DFT results

PBEsol gives CaNiGa6 [P4/mmm] a bulk modulus of 77 GPa.
PBEsol predicts that YTiO [P4/nmm] has a min. optical phonon freq. at Γ (imag. as negative) of 126.6 cm-1.
HSE06 predicts that rhombohedral RbCd2BO3Br2 [R32, rhombohedral] has a formation energy of -1.73 eV/atom.
HSE06 predicts that monoclinic MgCu2Sn2 [C2/m, monoclinic] has an atomic volume of 20.4 Å3/atom.
PET-OMat-S+D3(BJ) (machine-learned potential) gives trigonal ordered Mg0.25Cd0.25Zn0.5S [P3m1, trigonal] an atomic volume of 21.5 Å3/atom.
r2SCAN predicts that tetragonal Zn2PSe4 [I-42m, tetragonal] has a mass per unit volume of 4.762 g/cm^3, an average distance from each atom to its closest neighbor of 2.400 angstrom, a unit-cell edge length a of 5.630 angstrom, a unit-cell edge length c of 10.51 angstrom and a mean Zn-site bond distance (CN = 4) of 2.458 angstrom.
rVV10 gives TaRe3S4Se4 [P3m1] a calculated band gap of 0.00 eV.
RS-DDH predicts that monoclinic ordered SrSe0.2S0.6Te0.2 [Cm, monoclinic] has a calculated smallest direct gap of 3.781 eV.
PBEsol predicts that cubic gallium vanadate [F-43m, cubic] (remark: without LO-TO splitting) has a highest-frequency Γ mode without LO–TO splitting of 1022 cm-1.
r2SCAN gives tetragonal Y2AuZn [P4/mmm, tetragonal] a formation energy of -0.67 eV/atom.
r2SCAN gives Ca6ZrSe8 [Fm-3m] (-0.75% biaxial strain in the (001) plane) (remark: without LO-TO splitting) a highest-frequency Γ mode without LO–TO splitting of 267 cm-1.
r2SCAN predicts that cubic Ra2ZnTeO6 [Fm-3m, cubic] has an atomic volume of 14.2 Å3/atom.
HSE06+D3(BJ) gives rhombohedral Bi3SbSe2Te4 [R3m, rhombohedral] a conduction-band effective mass of 0.13 mₑ.
PBEsol gives B1 aluminum arsenide an atomic volume of 18.0 Å3/atom. In experiments on AlAs (F-43m), the volume is 22.67 Å³/atom (diffraction).
PET-MAD-S 1.6 (machine-learned potential) predicts that tetragonal ordered Mg0.2Zn0.8Te [I-4m2, tetragonal] (remark: without LO-TO splitting) has a highest-frequency Γ mode without LO–TO splitting of 301 cm-1.
Stillinger-Weber (force field) predicts that zinc-blende ZnSe [F-43m, cubic] (-1% biaxial strain in the (110) plane) has an atomic volume of 22.5 Å3/atom. Experiment gives unstrained ZnSe (F-43m) a volume of 22.55 Å³/atom (diffraction).